First-principles data

## monoclinic Al5 Mo1 in C2/c, monoclinic, point defect Ag(Al) (next to 10 Al and 2 Mo), substitution level 1/30
r²SCAN+D3(BJ)-ATM results
substitutional energy: 0.49 eV

## orthorhombic As1 Ga3 In1 Sb3 in Pmm2, orthorhombic, neutral point defect V(Sb) (site 2 of 3), supercell size: 32 atoms, reference: pure elements
LDA results
remark: doubtful: it includes the strain energy of another functional's geometry
defect formation energy: 2.29 eV

## monoclinic ordered Zr0.5Ti0.5I2 in Cm, monoclinic, 2D sheet, 1L
rVV10 results
formation energy per atom: -1.03 eV per atom

## Hf2Ti3CN4 in I4mm, (110) surface, 6.5 Å film
PBEsol results
E_vac − EF: 2.79 eV

## rhombohedral Al1 Hf3 Ru4 in R-3m, rhombohedral, neutral point defect Al(Hf) (14-fold site), supercell size: 32 atoms, reference: pure elements
r²SCAN results
defect formation energy: 0.64 eV

## Zr5TiC6 in C2/m, (100) surface, 20.8 Å film
HSE06 results
remark: doubtful
E_vac − EF: 4.16 eV

## (0 1 0) orthorhombic Ta1 Ti3 W4 surface in Cmm2, orthorhombic, 9.0 Å thick film
EAM (force field) results
specific surface energy: 1.99 J/m2

## triclinic Al1 Br4 in P-1, triclinic, neutral point defect Li(i), supercell size: 30 atoms, reference: pure elements
rVV10 results
defect formation energy: -2.03 eV

## hexagonal Rh2 Sn1 Y1 in P63/mmc, hexagonal, point defect In(Sn), substitution level 1/8
HSE12 results
DOS near EF (about ±0.4 eV): 0.447 states/eV per atom

## wurtzite InAs in P63mc, hexagonal, point defect Al(In), Al doping level: 5.56%
PBEsol results
calculated energy gap between occupied and unoccupied states: 0.000 eV

## BaS3 in P21212
HSE06 results
calculated largest gap near EF: 2.086 eV
calculated energy gap between occupied and unoccupied states: 2.086 eV
observed: BaS3 (P-421m): optical gap = 2.6 eV (give or take 0.1, at room temperature, from a Tauc plot of transmittance, on a polycrystalline film)

## (0 1 0) monoclinic Nb1 O4 Y1 surface in P2/c, monoclinic, 10.8 Å thick film
HSE06 results
calculated lowest direct bandgap: 4.882 eV
observed: bulk Nb1 O4 Y1 (C2/c): band gap = 4.1 eV (powder, absorption edge and luminescence excitation)

## (0 0 1) rocksalt CeSb surface, 9.4 Å thick film
MACE-MPA-0 (machine-learned potential) results
specific surface energy: 0.57 J/m2

## orthorhombic Ba12 P1 Sr3 Te14 in Fmm2, orthorhombic
HSE06 results
calculated energy gap between occupied and unoccupied states: 0.000 eV

## rhombohedral Al1 La2 Pt1 in R3m, rhombohedral, point defect Ga(Al), substitution level 1/8
rev-vdW-DF2 results
remark: doubtful: it includes the strain energy of another functional's geometry
substitutional energy: -0.18 eV

## (1 0 0) tetragonal C3 Ti2 V1 surface in I4/mmm, tetragonal, 7.5 Å thick film
HSE06 results
remark: doubtful: it includes the strain energy of another functional's geometry
specific surface energy: 3.66 J/m2

## SnMoO4 in I41md, Ta substituting for Mo, 1 in 4
PBEsol results
remark: not the ground state
DOS near EF (about ±0.4 eV): 0.266 states/eV per atom
degree of spin polarisation around EF: 36.58 %
net μ_spin per cell: 6.292 Bohr magnetons
largest atomic spin magnetic moment: 1.337 Bohr magnetons

## (1 0 0) tetragonal Ru1 Sn3 Y1 surface in I4mm, tetragonal, 4.7 Å thick film
r²SCAN results
remark: doubtful: the cells may differ in a second way, such as a distortion that only some of them made, so their differences needn't come from the stated change
E_vac − EF: 4.25 eV

## (11-20) rhombohedral Be1 S3 Te2 Zn4 surface in R3m, rhombohedral, 7.9 Å thick film
HSE12s results
calculated E_gap: 2.85 eV

## monoclinic Mg4 S4 Se1 Te1 Zn2 in Cm, monoclinic
r²SCAN results
calculated E_gap: 3.16 eV

## tetragonal Pd1 Zn2 Zr2 in P4/mbm, tetragonal
r²SCAN results
remark: without LO-TO splitting
maximum zone-center phonon frequency (no LO-TO splitting): 265 cm⁻¹

## B4 Mn1, (010)-oriented slab, thickness: approx. 11 Å
PBEsol results
E_vac − EF: 5.86 eV

## L12 TaIr3 in Pm-3m, (311) surface, 3.5 Å film
r²SCAN results
E_vac − EF: 4.69 eV

## BaZn2Bi2 in I4/mmm, (100) surface, 10.0 Å film
HSE06 results
E_vac − EF: 3.68 eV

## Ba7Al13 in P-3m1, Si substituting for Al (6-fold site), 1 in 26
PBEsol results
DOS near EF (about ±0.4 eV): 0.471 states/eV per atom

## tetragonal As4 Be1 Ge1 Si1 Zn1 in I-4, tetragonal
r²SCAN results
elastic stiffness constant C33: 129.0 GPa
elastic stiffness constant C44: 66.35 GPa
maximum zone-centre vibrational frequency of the computational cell: 508.2 cm⁻¹
Poisson's ratio (Hill): 0.223
longitudinal sound speed in the polycrystalline material: 5.576 km/s
speed of sound (shear waves, polycrystal): 3.329 km/s

## 1T-VS2 in P-3m1, trigonal, point defect Cl(S), substitution level 1/18
r²SCAN+D3(BJ) results
DOS near EF (about ±0.4 eV): 0.477 states/eV per atom
degree of spin polarisation around EF: 60.67 %
net μ_spin per cell: 9.84 Bohr magnetons
largest atomic spin magnetic moment: 1.325 Bohr magnetons

## triclinic Mo1 O6 Ta1 V2 in P1, triclinic, point defect F(O) (site 2 of 2), substitution level 1/18
PBEsol results
remark: doubtful
calculated energy gap between occupied and unoccupied states: 0.000 eV

## (1 0 0) tetragonal Ba1 Bi1 F1 Mg1 surface in P4/nmm, tetragonal, 11.6 Å thick film
r²SCAN results
specific surface energy: 0.63 J/m2

## MgHg2SSe2 in Cmc21, (010) surface, 10.9 Å film
r²SCAN+D3(BJ)-ATM results
specific surface energy: 0.38 J/m2

## RbBr in R3m
PBEsol results
cell volume per atom: 40.1 Å³ per atom
observed: RbBr (Fm-3m): volume = 40.65 Å³/atom (diffraction)

## MnFe3PtPd in Pmm2, (110) surface, 4.3 Å film
HSE06 results
DOS near EF (about ±0.2 eV): 0.357 states/eV per atom
degree of spin polarisation around EF: -22.48 %
largest atomic spin magnetic moment: 4.304 Bohr magnetons